Calculations on orthorhombic Rh2Ir3Pt3 [C222] with r²SCAN yield a volume of 14.5 Å³/atom. Calculations on Li2HgSiS3Se [Cc] with GGA-PBEsol yield a hole mass (harmonic mean over directions) of 0.748 m_e and an energy relative to the Cm order with 67% unlike pairs of 5.514 meV/atom. Calculations on rhombohedral Ge2AlTaO6 [R-3] (R-3 order with 0% unlike pairs) with GAM (remark: doubtful: it includes the strain energy of another functional's geometry) yield an energy relative to the R3 order of 160.1 meV/atom. Calculations on Ba2SiGeTe6 [P-1] (P-1 order with 0% unlike pairs) with SevenNet-l3i5 (machine-learned potential) yield a formation energy of -0.75 eV/atom. With HSE06, we obtain for tetragonal Rb2PbBr2I2 [I4/mmm] a formation energy of -1.43 eV/atom. With PBEsol+SOC, we obtain for Fe2GaSi [P4/mmm] a density of states within about 0.2 eV of the Fermi level of 0.911 states/eV per atom and a largest orbital moment on one atom, in size of 0.004 μB. With PET-OMat-S (machine-learned potential), we obtain for orthorhombic Zr3Ga4 [Immm] a formation energy of -0.56 eV/atom. With LDA, we obtain for trigonal ordered SnSSe0.75Te0.25 [P3m1] a density of states within about 0.4 eV of the Fermi level of 0.203 states/eV per atom. With r²SCAN, we obtain for orthorhombic Co2Pd3Pt3 [Fmmm] (remark: not the ground state) a density of states within about 0.4 eV of the Fermi level of 0.978 states/eV per atom and a largest spin moment on one atom of 2.384 μB. Calculations on WRuCoSi3 [Pmm2] with WC yield a density of states within about 0.2 eV of the Fermi level of 0.434 states/eV per atom. Calculations on hexagonal HfCuIn [P-62m] (+1% biaxial strain in the (0001) plane) with GGA-PBEsol yield a density of states within about 0.2 eV of the Fermi level of 0.408 states/eV per atom, an energy relative to the unstrained cell of 1.635 meV/atom and a mean in-plane stress, positive in tension of 1.463 GPa. Calculations on monoclinic TaIr5 [C2/m] with LDA yield a volume of 14.3 Å³/atom. With rVV10, we obtain for monoclinic C4H6O2 [P2_1/c] a hole mass (harmonic mean over directions) of 4.270 m_e. With DD-PBE0, we obtain for Ga2S2Te [I41md] (-3% biaxial strain in the (110) plane) a theoretical band gap of 2.95 eV. With GGA-PBEsol, we obtain for rhombohedral ordered MgS0.2Se0.2Te0.6 [R3m] (+2.4% uniaxial strain along [1-100]) a theoretical smallest direct gap of 1.506 eV. Calculations on orthorhombic NpPt [Cmcm] (+3% biaxial strain in the (001) plane, other dimensions held) with GGA-PBEsol yield a density of states within about 0.2 eV of the Fermi level of 4.184 states/eV per atom, a mean Fermi velocity of 0.933 10⁵ m/s, a spin polarisation near the Fermi level of 85.96 %, a largest spin moment on one atom of 3.478 μB, an energy relative to the unstrained cell of 32.03 meV/atom and a mean in-plane stress, positive in tension of 7.070 GPa. Calculations on orthorhombic CClN [Pmmn] (at 3 GPa) with rVV10 yield a volume of 16.2 Å³/atom. Experiment gives CClN (Pmmn) at ambient pressure a volume of 21.63 Å³/atom (diffraction). With PET-OMat-S (machine-learned potential), we obtain for Pd2NiSn4 [R-3m] (+1.5% uniaxial strain along [1-100]) a volume of 20.9 Å³/atom. With PET-OMAD-S (machine-learned potential), we obtain for K2InScI6 [R3] a volume of 42.3 Å³/atom. With HSE06, we obtain for monoclinic NaTlIn2ICl3 [Pm] a theoretical band gap of 2.24 eV. Calculations on tetragonal ordered Hf0.5Zr0.5TiCrRu [P-4m2] with r²SCAN (remark: doubtful; without LO-TO splitting) yield a highest zone-center phonon of 245 cm-1. With SevenNet-0 (machine-learned potential), we obtain for rhombohedral YNi4Ga2Al [R-3m] a shear modulus (Hill average) of 26.38 GPa, a Young's modulus (Hill average) of 73.50 GPa, an elastic constant C11 of 180.7 GPa, an elastic constant C12 of 111.8 GPa, an elastic constant C13 of 83.59 GPa and an elastic constant C33 of 134.9 GPa. With TM, we obtain for 2H-WTe2 [P63/mmc] (at 1 GPa) an electron effective mass of 0.42 m_e. Calculations on mu-Nb6Co7 (+2% uniaxial strain along [0001], other dimensions held) with PET-OMat-S (machine-learned potential) yield an energy relative to the unstrained cell of 5.419 meV/atom and a uniaxial stress, positive in tension of 6.168 GPa.